{"formula": "Al₃RhY₃Ge₂", "sg": "P-62m, hexagonal", "xc": "HSE06 hybrid DFT", "calculated band gap [eV]": 0.00}
{"formula": "Ga₂Fe₃", "case": "(10-11) surface slab, thickness: approx. 8 Å", "xc": "r2SCAN meta-GGA", "calculated band gap [eV]": 0.00}
{"formula": "Ag2In4AsPTe4", "sg": "C222", "xc": "LAK", "calculated band gap [eV]": 0.47}
{"formula": "(11-20)-oriented ZnAu₃ surface", "sg": "P-6m2, hexagonal", "case": "4.4 Å thick film", "xc": "HSEsol", "calculated band gap [eV]": 0.00}
{"formula": "(010)-oriented Ga₃P₂As surface", "sg": "Cc, monoclinic", "case": "11.7 Å thick film", "xc": "HISS", "calculated band gap [eV]": 1.97}
{"formula": "USb₂O₆", "sg": "C2/m, monoclinic", "case": "two-dimensional crystal, 1 layer thick", "xc": "r2SCAN+D3(BJ)", "calculated band gap [eV]": 2.46}
{"formula": "Sn₂S₃Se", "sg": "P-1, triclinic", "case": "two-dimensional crystal, 1 layer thick", "xc": "SCAN+rVV10", "calculated band gap [eV]": 1.59}
{"formula": "(010)-oriented SnHfSe₂Te₂ surface", "sg": "C2/m, monoclinic", "case": "7.7 Å thick film", "xc": "DFT-LDA", "remark": "doubtful: the gap is so narrow that the bands may be crossed or inverted", "calculated band gap [eV]": 0.13}
{"formula": "Hf2NiCu3Al2", "sg": "P3m1", "case": "(11-20) surface, 6.2 Å film", "xc": "HSE06 hybrid DFT", "calculated band gap [eV]": 0.00}
{"formula": "MnFe3Ni", "sg": "I4mm", "case": "(110) surface, 5.9 Å film", "xc": "r2SCAN meta-GGA", "calculated band gap [eV]": 0.00}
{"formula": "Zr₄CO", "sg": "P2/m, monoclinic", "xc": "SCAN", "calculated band gap [eV]": 0.00}
{"formula": "Be2Hf", "sg": "P6/mmm", "case": "(11-20) surface, 5.6 Å film", "xc": "r2SCAN meta-GGA", "calculated band gap [eV]": 0.00}
{"formula": "(11-20)-oriented Co₂Rh₃Ru surface", "sg": "P3m1, trigonal", "case": "4.0 Å thick film", "xc": "HSE06 hybrid DFT", "calculated band gap [eV]": 0.00}
{"formula": "(001)-oriented YbCsI₃ surface", "sg": "Pnma, orthorhombic", "case": "4.2 Å thick film", "xc": "HSEsol", "remark": "4f levels left out", "calculated band gap [eV]": 4.07}
{"formula": "(001)-oriented CoCr₂ surface", "sg": "I4/mmm, tetragonal", "case": "11.1 Å thick film", "xc": "HSE12", "calculated band gap [eV]": 0.00}
{"formula": "BaIrCu", "sg": "C2/m", "xc": "HSE06 hybrid DFT", "calculated band gap [eV]": 0.00}
{"formula": "AlCu₂Ag", "sg": "P4mm, tetragonal", "xc": "HSE06 hybrid DFT", "calculated band gap [eV]": 0.00}
{"formula": "(010)-oriented anticotunnite lithia surface", "case": "4.6 Å thick film", "xc": "HSE12s", "calculated band gap [eV]": 3.79, "measured": "bulk Li2O (Fm-3m): optical gap 6.6 eV (optical absorption)"}
{"formula": "(100)-oriented RuMg₃ surface", "sg": "I4/mmm, tetragonal", "case": "4.1 Å thick film", "xc": "HISS", "calculated band gap [eV]": 0.00}
{"formula": "(11-20)-oriented CuGePS surface", "sg": "R3m, rhombohedral", "case": "7.5 Å thick film", "xc": "HISS", "calculated band gap [eV]": 1.44}
{"formula": "Sc₃CF₃", "sg": "R-3, rhombohedral", "case": "two-dimensional crystal, 1 layer thick", "xc": "HSE06+D3(BJ)", "calculated band gap [eV]": 0.00}
{"formula": "Rb2NbVO2I8", "sg": "P-1", "xc": "SCAN+rVV10", "calculated band gap [eV]": 0.00}
{"formula": "HgZnSr₂O₄", "sg": "P2/m, monoclinic", "xc": "SG4", "calculated band gap [eV]": 2.35}
{"formula": "Hg₃Cd₃Mg₄S₂Se₈", "sg": "Pm, monoclinic", "xc": "DFT (PBEsol)", "calculated band gap [eV]": 0.41}